Calculations on ordered Ge0.25Si0.75 (P2_1/m, monoclinic) (P = 4.5 GPa) with WC (remark: doubtful: the gap is so narrow that the bands may be crossed or inverted) yield a calculated direct gap Eg,dir of 0.092 eV.

With LAK, we obtain for MnCo2 (P-3m1) a DOS at the Fermi level of 1.461 states/eV per atom and a mean Fermi speed of 3.067 10⁵ m/s.

With GGA-PBEsol, we obtain for Co3Ni3Sn4TeS3 (Cm) (-1.6% uniaxial strain along [010]) a maximum first-shell bond length around tin of 3.299 angstrom and a mean transverse normal strain of 0.465 %.

With HSE06@PBE, we obtain for Sn3SO6 (Cmcm, orthorhombic) (at the lattice parameters of Pb3SO6) a calculated direct gap Eg,dir of 3.729 eV.

With GGA-PBEsol, we obtain for CoNi2Cu3Sn2 (Pm) (-1.5% uniaxial strain along [100]) a V/N of 12.9 Å^3/atom.

Calculations on Ti12In2SnSi (P-6m2, hexagonal) with GGA-PBEsol (remark: without LO-TO splitting) yield a highest optical phonon frequency at Γ of 281 cm^-1.

Calculations on YOI (P4/nmm) with GGA-PBE yield a hole effective mass (harmonic mean over directions) of 0.647 mₑ.

Calculations on Bi2TiFeO6 (Amm2) with LDA yield a net magnetization of 0.40 Bohr magnetons per atom.

Calculations on ordered Al0.5Ga1.5O3 (R3, rhombohedral) (+1.5% equibiaxial strain in (0001)) with GGA-PBE yield a lattice parameter along the a axis of 5.076 angstrom, a lattice constant c of 13.38 angstrom, a density ρ of 5.543 g/cc, a mean nearest-neighbour distance of 1.944 angstrom, a min. O–1NN distance of 1.915 angstrom and a maximum first-shell bond length around oxygen of 2.141 angstrom.

With LDA, we obtain for SrHg4S5 (R-3m) a density of states within about 0.2 eV of the Fermi energy of 0.328 states/eV per atom.

Calculations on MgZn2HgSe4 (Pmm2, orthorhombic) (-1% equibiaxial strain in (001)) with MACE-MPA-0 (machine-learned potential) yield a lowest zone-center optical phonon frequency (negative if imaginary) of 27.85 cm^-1.

Calculations on Ta3WC2N2 (Cm, monoclinic) (-2.4% equibiaxial strain in (100)) with GGA-PBE yield a density of states within about 0.2 eV of the Fermi energy of 0.364 states/eV per atom, an elastic strain energy of 32.45 meV atom⁻¹ and an average in-plane stress (tensile positive) of -20.44 GPa.

With GGA-PBEsol, we obtain for Li2I3 (R-3c, rhombohedral) a ΔHf of -1.04 eV per atom.

With GGA-PBEsol, we obtain for Sr2ZrTiO6 (Fm-3m, cubic) a V/N of 12.9 Å^3/atom.

With r²SCAN, we obtain for Ti5CN4 (I4/m) (-0.8% biaxial strain in the (001) plane) a lattice parameter along the a axis of 6.685 angstrom, a lattice constant c of 4.268 angstrom, a density ρ of 5.352 g/cc, a mean nearest-neighbour distance of 2.096 angstrom, a min. Ti–1NN distance of 2.090 angstrom and a maximum first-shell bond length around titanium of 2.141 angstrom.

Calculations on PtCuAl2 (P4/mmm, tetragonal) with GGA-PBE yield a V/N of 14.1 Å^3/atom.

Calculations on Cu2InGaO4 (P2/m, monoclinic) with MACE-MPA-0 (machine-learned potential) yield a ΔHf of -1.35 eV per atom.

With r²SCAN, we obtain for Ni (nickel) (Im-3m, cubic) a net magnetization of 0.64 Bohr magnetons per atom. In experiments on Ni (bcc, Im-3m), the saturation moment per atom is 0.52 μB (film under 3.5 nm thick on GaAs(001)).

With PBE0@PBE, we obtain for Ge2CN4 (Aea2, orthorhombic) (at the lattice parameters of Si2CN4) a calculated electronic band gap of 5.70 eV.

Calculations on ordered Mg0.25Zn0.75S (Pm, monoclinic) (uniaxial [010] strain of -1.2%) with GGA-PBEsol yield a lattice parameter along the a axis of 6.292 angstrom, a lattice parameter b of 3.787 angstrom, a lattice constant c of 6.694 angstrom, a density ρ of 3.630 g/cc, a mean nearest-neighbour distance of 2.328 angstrom and a min. S–1NN distance of 2.300 angstrom.

With MACE-MPA-0 (machine-learned potential), we obtain for LaLu2AlO6 (Pmn2_1, orthorhombic) (remark: without LO-TO splitting) a highest optical phonon frequency at Γ of 641 cm^-1.

With PW91, we obtain for Si7C (P3m1, trigonal) (uniaxial [11-20] strain of +1.6%) (remark: doubtful: it includes the strain energy of another functional's geometry) an elastic strain energy of 1.711 meV atom⁻¹.

Calculations on BiTaC2 (P3m1, trigonal) with GGA-PBE yield a V/N of 18.3 Å^3/atom.

Calculations on a sheet of TlBr (thallium bromide) (isotropic in-plane strain of +1.6%) with PW91 yield an EA of 2.57 eV.

Calculations on Bi2RuFeO6 (R3) (-0.8% uniaxial strain along [0001]) with GGA-PBEsol yield a net magnetization of 0.39 Bohr magnetons per atom.

Calculations on ordered Sn0.2Si0.8C (P3m1, trigonal) with GFN1-xTB (tight binding) yield an effective mass of electrons of 0.59 mₑ.

With r²SCAN, we obtain for Ba2MnTl2O6 (I4/mmm) a maximum local spin moment of 3.950 μB.

Calculations on InAlO3 (P6_3/mmc, hexagonal) with SevenNet-0 (machine-learned potential) yield a V/N of 11.3 Å^3/atom.

With CHGNet 0.3.0 (machine-learned potential), we obtain for TiNbO4 (I-4m2, tetragonal) (-0.8% equibiaxial strain in (001)) an elastic strain energy of 0.980 meV atom⁻¹ and an average in-plane stress (tensile positive) of -1.706 GPa.

Calculations on AlB7N8 (Cm, monoclinic) (P = 1 GPa) with HSE06@PBE yield a calculated electronic band gap of 3.25 eV.

Calculations on ilmenite-type lithium tantalate with SevenNet-l3i5 (machine-learned potential) yield a ΔHf of -2.68 eV per atom. Measurements on LiTaO3 (rhombohedral, R3c) find a formation enthalpy of -2.935 eV/atom (powder, 298 K, oxide melt solution calorimetry with thermochemical cycle).

With PET-OMat-S (machine-learned potential), we obtain for Au4Ag5Sb3 (P3m1, trigonal) an elastic modulus C11 of 101.6 GPa, an elastic modulus C12 of 78.81 GPa, an elastic modulus C13 of 64.39 GPa, an elastic modulus C33 of 78.01 GPa and an elastic modulus C44 of 1.81 GPa.